Computed values

DFT-PBEsol predicts that Ni₂Pd₅Cu₄Au (No. 123) has a formation energy of -0.06 eV/atom.
r²SCAN+U gives CsFeO2 (P6322) a net magnetic moment of 0.00 μB/atom.
Measurements on ZnF2 (P42/mnm) find a formation enthalpy of -2.641 eV/atom (298 K, fluorine bomb calorimetry). r²SCAN+U gives ZnF₂ (No. 60) a formation energy of -2.60 eV/atom.
r²SCAN+rVV10 predicts that PtGaTaTe₅ (No. 164) has a formation energy of -0.37 eV/atom.
DFT-r2SCAN gives Cs₂BaI₄ (No. 122) a volume of 48.7 Å³/atom.
In the lab, AuSe (C2/m) shows a volume of 23.02 Å³/atom (diffraction). r²SCAN+rVV10 predicts that beta-AuSe (spin-paired calculation) has a volume of 23.4 Å³/atom.
DFT-r2SCAN gives CaAl₂TaS₆ (No. 193) a density of 3.59 g/cm³, an energy above competing phases of 135 meV/atom, a cohesive energy of 4.87 eV/atom and a states at Fermi level of 0.23 per eV per atom.
r²SCAN+U gives CoSc₂ZrO₆ (No. 73) a density of 4.67 g/cm³ and an energy above competing phases of 39 meV/atom.